Calculated properties

r²SCAN run on lithium metaniobate (LiNbO3) in C2/c, No. 15 finished: calculated lowest direct band-gap energy E_dir = 4.123 eV; vs lab value: LiNbO3 (R3c): smallest direct gap 4.0 eV (single crystal, 298 K, direct transition)
PBEsol run on Zn2SeTe in P3m1, No. 156, (11-20) plane strained biaxially by -1.5% finished: calculated electronic band gap = 0.47 eV; vs lab value: unstrained ZnSe0.5Te0.5 (alloy, F-43m): band gap 2.3 eV
HSE06 run on CsRbCl2 in P4/mmm, No. 123, (001) plane strained biaxially by +2% finished: calculated electronic band gap = 5.90 eV
PET-MAD-S 1.6 (machine-learned potential) run on Ba2HfS4 in I4/mmm, No. 139, (100)-plane biaxial strain: +1.5%, cell clamped out of plane finished: E_strain = 5.391 meV per atom, mean in-plane stress (negative in compression) = 2.017 GPa
r²SCAN run on LaFeSi in P4/nmm, -1.5% uniaxial strain along [001] finished: minimum optical phonon frequency ω_min at the Γ point (imaginary modes negative) = 96.34 1/cm
GLLB-SC run on copper aluminium ditelluride (CuAlTe2), isolated sheet, +6% in-plane uniaxial strain perpendicular to the shortest lattice vector, other dimensions fixed finished: effective mass of electrons = 0.21 m₀
PBE run on LiAlO2 in I41/amd finished: calculated electronic band gap = 5.72 eV
PBEsol run on TiHf3C3N in R3m, No. 160 finished: atomic volume = 11.5 Å³ per atom
r²SCAN run on GeSSe in P3m1, No. 156, (0001)-plane biaxial strain: -2.4%, cell clamped out of plane finished: calculated electronic band gap = 0.00 eV
PBE run on ZrTa3N4 in R-3m, No. 166, at a pressure of 2 GPa finished: atomic volume = 11.0 Å³ per atom
LDA run on Zr2S3Se, sheet finished: ionisation energy = 6.20 eV
revPBE run on CuAu-ordered InGaSb2 finished: atomic volume = 34.0 Å³ per atom
CHGNet 0.3.0 (machine-learned potential) run on Sr2TiMoO6 in I4/m, -4.5% uniaxial strain along [100], other dimensions held finished: E_strain = 16.09 meV per atom, uniaxial stress (+ tensile, − compressive) = -9.774 GPa
PBE run on Ga3AlO6 in R3, No. 146, (0001)-plane biaxial strain: +2%, cell clamped out of plane finished: calculated electronic band gap = 2.60 eV; vs lab value: Al0.5Ga1.5O3 (alloy, monoclinic beta, C2/m): band gap 5.15 eV (film, XPS energy loss onset)
r²SCAN run on Ta2NbWC4 in P-6m2, No. 187, (0001) plane strained biaxially by -3% finished: ε⊥ (normal to the (0001) plane) = 1.162 %
PBEsol run on PtNiSi2 in Pm, No. 6 finished: atomic volume = 12.9 Å³ per atom
PBEsol run on WMoTe4, isolated sheet finished: average two-dimensional elastic modulus E2D = 91.68 N/m
rev-vdW-DF2 run on B6N5P in P-6m2, No. 187, at a pressure of 2 GPa finished: atomic volume = 9.7 Å³ per atom
BLYP+D3(BJ) run on Sn2S3Se in Cm, No. 8, (100) plane strained biaxially by +1.2% (remark: doubtful) finished: effective mass of electrons = 0.34 m₀
MACE-MPA-0 (machine-learned potential) run on Pt4NiAl3 in P3m1 finished: Voigt–Reuss–Hill shear modulus = 52.89 GPa, Hill-averaged Young's modulus = 144.0 GPa, elastic constant C11 = 213.0 GPa, elastic constant C12 = 136.2 GPa, elastic constant C13 = 139.4 GPa, elastic constant C33 = 336.5 GPa
PBEsol run on MoCoSiGe in Pmm2, on the lattice of MoRuSiGe finished: calculated electronic band gap = 0.00 eV
PET-MAD-S 1.6 (machine-learned potential) run on face-centered cubic lanthanum metal finished: atomic volume = 36.2 Å³ per atom; vs lab value: volume 37.03 Å³/atom (diffraction)
GFN1-xTB (tight binding) run on Si2CN4 in Aea2, No. 41, (001) plane strained biaxially by -1% finished: atomic volume = 14.2 Å³ per atom
PBEsol run on Ga4SeS3, isolated sheet, +0.8% in-plane uniaxial strain perpendicular to the shortest lattice vector (remark: doubtful) finished: hole eff. mass (directional harmonic avg.) = 2.762 m₀